Calculated properties

zinc metavanadate (space group C2, #5), -1% uniaxial strain along [100] by DD-r2SCANH -> theoretical E$_g$ 4.7 eV [lab value: ZnV2O6 (C2): optical gap = 2.09 eV (from a Tauc plot for an indirect gap, at an unstated temperature, by diffuse reflectance, on a powder)]